First-principles data

With HSE, we obtain for Ga$_3$B$_3$P$_2$Sb$_4$ (No. 8) a calculated lowest direct band-gap energy E$_{dir}$ of 0.939 eV. Calculations on TiZrSr$_2$N$_4$ (No. 99) with HSE (remark: doubtful) yield an electron effective mass m* of 0.35 m0. With GGA-PBEsol, we obtain for AgCo$_4$Ti$_5$ (No. 123) (+0.5% uniaxial strain along [110]) a lattice parameter along the a axis of 2.899 angstrom, a c of 15.98 angstrom, a mass density of 7.207 g/cm³, an average nearest-neighbor distance ⟨d$_{NN}$⟩ of 2.559 angstrom, a shortest Ag–neighbor distance in the first coordination shell of 2.871 angstrom and a maximum first-shell Ag–neighbour separation r$_{max}$ of 2.899 angstrom. With TPSS, we obtain for molybdenum diphosphide (MoP$_2$) (No. 36) (remark: doubtful: it includes the strain energy of another functional's geometry) an energy difference ΔE with respect to the C2/m phase of -23.73 meV/atom. When ZrGe2 (Cmcm) is measured, the volume is 17.78 Å³/atom (diffraction). Calculations on ZrGe2 (P6222) with OFR2 yield an average volume per atom of 18 Å^3/atom. With DFT-LDA, we obtain for Bi$_2$SrO$_4$ (No. 12) (at 1 GPa) an electron effective mass m* of 0.44 m0. With GGA-PBEsol, we obtain for Zn$_3$AuZr$_2$ (No. 166) a R at 589 nm of 54.67 %, a RI at 589 nm of 2.606, a k (589 nm) of 3.161, a RI at 193 nm of 1.085 and a k (193 nm) of 2.552. Calculations on C$_6$H$_4$BrNO (No. 4) (at 1 GPa) with HSE06+D3(BJ) yield a calculated lowest direct band-gap energy E$_{dir}$ of 2.163 eV. Calculations on ZnCo$_2$RuSc$_4$ (No. 166) with GGA-PBEsol yield a minimum optical phonon frequency ω$_{min}$ at the Γ point (imaginary modes negative) of 97.92 1/cm. With N12, we obtain for CaNaP (No. 216) an average volume per atom of 25 Å^3/atom. Calculations on Al5GaP5As (Pmm2) with SevenNet-l3i5 (machine-learned potential) yield a compression modulus of 82 GPa. With r2SCAN0, we obtain for Pb$_2$CaBa$_3$O$_8$ (No. 164) a calculated lowest direct band-gap energy E$_{dir}$ of 4.412 eV. Calculations on Ni$_3$PtCo$_2$Fe$_4$ (No. 38) (at 9 GPa) with GGA-PBEsol yield a net magnetization of 1.5 Bohr magnetons per atom. With DD-r2SCANH, we obtain for Nb$_2$Sr$_3$O$_8$ (No. 166) a calculated lowest direct band-gap energy E$_{dir}$ of 7.188 eV. Calculations on Ni$_2$PdCu$_3$Fe$_6$ (No. 123) with GGA-PBEsol yield a C$_{13}$ of 154.8 GPa, a C$_{33}$ of 271.1 GPa, a C$_{44}$ of 126.5 GPa, a largest on-site spin moment of 2.660 μB, a Voigt-Reuss-Hill Poisson ratio ν$_{VRH}$ of 0.302 and a longitudinal acoustic velocity (polycrystalline average) of 5.851 km s⁻¹. Calculations on Ni$_2$CoNb$_3$Si$_3$ (No. 156) with GGA-PBEsol (remark: doubtful: the average over energy may be far from the value at the Fermi level itself, and can even change the other way) yield an electronic density of states near the Fermi level (within about 0.2 eV) of 0.568 states/eV per atom. With OFR2, we obtain for PdRhLaSbAs (No. 129) (-4.5% biaxial strain in the (001) plane) a calculated VBM–CBM gap of 0.0 eV. Calculations on Pb3Si3N8 (P-6) (-0.8% biaxial strain in the (0001) plane) with r²SCAN yield an average volume per atom of 14 Å^3/atom. In experiments on CuF2 (P21/c), the volume is 11.45 Å³/atom (diffraction). With GGA-PBEsol, we obtain for cupric fluoride (CuF$_2$) (No. 139) (remark: not the ground state) an average volume per atom of 10 Å^3/atom. With GAM, we obtain for In$_8$CoY$_2$ (No. 123) (on the lattice of Sc2CoIn8) an electronic density of states near the Fermi level (within about 0.4 eV) of 0.420 states/eV per atom. Calculations on HgCsN$_3$O$_6$ (No. 146) with r²SCAN (remark: doubtful: two programs disagree under PBEsol) yield an electron effective mass m* of 0.45 m0. Calculations on NiFeF$_6$ (No. 148) (on the lattice of FePdF6) with MVS yield a largest on-site spin moment of 4.000 μB. With r2SCAN+SOC, we obtain for Zn$_6$HgSe$_7$ (No. 160) a calculated lowest direct band-gap energy E$_{dir}$ of 0.716 eV. Experimentally, C10H20MgO12 (P-1) at ambient pressure has a volume of 8.84 Å³/atom (296 K, diffraction). With rVV10, we obtain for C$_{10}$H$_{20}$MgO$_{12}$ (No. 2) (at 1 GPa) an average volume per atom of 8 Å^3/atom. With HSEsol, we obtain for MnRu5Ga4 (P4/mmm) (on the lattice of MnCo5Ga4) an electronic density of states near the Fermi level (within about 0.2 eV) of 0.399 states/eV per atom, an electron spin polarization in an energy window around E$_F$ of 40.47 % and a largest on-site spin moment of 3.367 μB. With GGA-PBEsol, we obtain for Hg$_4$Cd$_2$S$_3$Se$_3$ (No. 156) a shear modulus (VRH average) of 15.13 GPa, an E$_{VRH}$ of 41.59 GPa, a C$_{11}$ of 77.24 GPa, a C$_{12}$ of 48.62 GPa, a C$_{13}$ of 39.73 GPa and a C$_{33}$ of 87.31 GPa. When AgCrP2S6 (P2/c) is measured, the volume is 20.32 Å³/atom (diffraction). Calculations on silver chromium thiophosphate (AgCrP$_2$S$_6$) (No. 13) with rev-vdW-DF2 (remark: not the ground state) yield an average volume per atom of 20 Å^3/atom. Experimentally, unstrained WO3 (P21/c) has a volume of 13.24 Å³/atom (diffraction). Calculations on WO3 (Pbcn) (-3% biaxial strain in the (001) plane) with GGA-PBEsol yield an average volume per atom of 13 Å^3/atom. Calculations on TiCu$_2$N$_2$ (No. 164) with GGA-PBEsol yield a minimum optical phonon frequency ω$_{min}$ at the Γ point (imaginary modes negative) of 81.12 1/cm. With r²SCAN, we obtain for Pt$_6$NiMn (No. 139) an average volume per atom of 15 Å^3/atom. Calculations on RbCl2 (I4/mmm) (-1.5% biaxial strain in the (110) plane) with AM05 yield an electron effective mass m* of 1.43 m0. With PET-MAD-S 1.6 (machine-learned potential), we obtain for Sn$_2$CdAs$_2$ (No. 166) a compression modulus of 49 GPa.